GW (G0W0@HSE06) gives silver arsenate (Ag₃AsO₄) (R3c) (-1% uniaxial strain along [11-20]) a calculated band gap of 1.8 eV. In the lab, unstrained Ag3AsO4 (P-43n) shows a band gap of 1.55 eV (powder, diffuse reflectance).

SCAN gives ordered Cs₀.₇₅Rb₀.₂₅Cl (Im-3m) a volume of 34 Å³ per atom.